Computed values

Ta2MoN3 [#187], (11-20) facet, 5.8 Å film
functional: PBEsol
work function Φ: 4.40 eV

MgZn2N2 [P-3m1], (11-20) surface, 6.6 Å film
functional: PBEsol
surface energy σ: 1.35 J/m²

Ti2RuCoSi2 [Pmn21], (010) surface, 12.2 Å film
functional: PBEsol
surface energy σ: 2.85 J/m²

MgCo6Zn6 [#12], point defect Rh(Co) (site 1 of 2), 1 in 12
functional: PBEsol
average DOS within approximately ±0.4 eV of the Fermi level: 0.819 states/eV per atom
spin polarization near the Fermi level: -53.51 %
cell spin magnetic moment: 14.49 μB
largest atomic spin magnetic moment: 1.408 μB

LaYRhCu [#216], (110) facet, 9.9 Å film
functional: HSE06
remark: doubtful: it includes the strain energy of another functional's geometry
surface energy σ: 0.83 J/m²

W2Rh3Zn [#123]
functional: r²SCAN
lattice constant a: 2.784 angstrom
length of lattice vector c: 11.00 angstrom
calculated density: 14.45 g cm⁻³
average nearest-neighbor distance ⟨dNN⟩: 2.670 angstrom
closest atom–atom distance: 2.633 angstrom

Y5Pd2Ag [#69]
functional: PBEsol
average DOS within approximately ±0.4 eV of the Fermi level: 1.094 states/eV per atom

InGa3N2As2 [P3m1], (11-20) surface, 9.1 Å film
functional: PBEsol
ionization potential: 4.59 eV

Ca3MgF8 [#221]
functional: r²SCAN
electron band mass: 0.63 m₀

AgBrCl [#8], freestanding sheet, 2 layers
functional: rVV10
energy of cleavage: 0.34 J/m²

Mg14YMn [#187], point defect Pb(Mg) (next to 12 Mg), 1 in 42
functional: MVS
average DOS within approximately ±0.4 eV of the Fermi level: 0.428 states/eV per atom
spin polarization near the Fermi level: -10.53 %
cell spin magnetic moment: 14.45 μB
largest atomic spin magnetic moment: 4.265 μB

MnNiSTe [#160]
functional: MACE-MPA-0 (machine-learned potential)
remark: doubtful: it includes the strain energy of another functional's geometry
formation energy: -0.36 eV/atom

xifengite (Fe5Si3), point defect In(Fe) (15-fold site), 1 in 20
functional: HSEsol
remark: doubtful
cell spin magnetic moment: 39.48 μB

MoReS4 [#6]
functional: PET-OMat-S+D3(BJ) (machine-learned potential)
Voigt–Reuss–Hill shear modulus: 34.90 GPa
E_VRH: 84.58 GPa
Poisson's ratio (Hill): 0.211

cubic perovskite barium tin oxide, point defect Y(Sn), 1 in 8
functional: B3LYP
remark: doubtful: the moment doesn't fit the electron count, so bands are partly filled on this k-mesh
theoretical largest energy gap near the Fermi level: 3.104 eV
theoretical occupied-unoccupied gap: 0.000 eV
cell spin magnetic moment: 0.502 μB
largest atomic spin magnetic moment: 0.052 μB
observed: undoped BaSnO3 (cubic perovskite, Pm-3m): band gap 2.99 eV (single crystal, 300 K, optical absorption)

Hf2Co12P7 [#174], neutral point defect V(Co) (site 4 of 4), 42-atom cell
functional: r²SCAN
average DOS within approximately ±0.4 eV of the Fermi level: 0.444 states/eV per atom
spin polarization near the Fermi level: 7.25 %
cell spin magnetic moment: 10.6 μB
largest atomic spin magnetic moment: 1.300 μB

Ga5AlN3P3 [Cm], neutral Ga vacancy (next to 4 P), 36-atom cell, from the pure elements
functional: r²SCAN
defect formation energy: 2.75 eV

Sc2Ga3AlN6 [#65], (010) facet, 19.2 Å film
functional: PBEsol
surface energy σ: 0.90 J/m²

IrNi14Ga [#38], neutral point defect V(Ni) (site 6 of 7), 48-atom cell
functional: r²SCAN
average DOS within approximately ±0.4 eV of the Fermi level: 1.091 states/eV per atom
spin polarization near the Fermi level: -64.26 %
cell spin magnetic moment: 29.23 μB
largest atomic spin magnetic moment: 0.801 μB

Ni2Cu3Al3 [#189], (10-10) facet, 5.6 Å film
functional: HSE06
theoretical energy gap: 0.00 eV

LaAu2GaSi [P4/nmm], (100) surface, 8.7 Å film
functional: r2SCAN+D3(BJ)
work function Φ: 4.21 eV

TlC4O2F2 [#2]
functional: SOGGA11-X
theoretical largest energy gap near the Fermi level: 6.021 eV
theoretical occupied-unoccupied gap: 6.021 eV

Gd2Ti2O7 [Fd-3m], Sc substituting for Ti, 1 in 8
functional: HSE06
cell spin magnetic moment: 55 μB
largest atomic spin magnetic moment: 6.840 μB

MgInBi [#62], neutral point defect In(Bi), 24-atom cell
functional: HSEsol
average DOS within approximately ±0.4 eV of the Fermi level: 0.284 states/eV per atom

ZrVO4F [#12]
functional: PBEsol
electron band mass: 1.60 m₀

Co10NiPtAl4 [#44]
functional: PBEsol
formation energy: -0.26 eV/atom

Sc5Bi [#65]
functional: GAM
theoretical energy gap: 0.00 eV

MoNiAl10 [R-3], Pd substituting for Ni, 1 in 4
functional: LDA
remark: doubtful: it includes the strain energy of another functional's geometry
energy of substitution: -0.69 eV

BaSrGa2F10 [#5]
functional: HSE06
average volume per atom: 16.7 Å3/atom

CrMoCN [#156], (11-20) facet, 7.0 Å film
functional: LDA
average DOS within approximately ±0.2 eV of the Fermi level: 0.630 states/eV per atom

TiCu4ZnAl2 [#123], point defect Li(Zn), 1 in 4
functional: HSE06
average DOS within approximately ±0.4 eV of the Fermi level: 0.285 states/eV per atom

Nb4VC5 [#12], (110) facet, 5.9 Å film
functional: r²SCAN
theoretical energy gap: 0.00 eV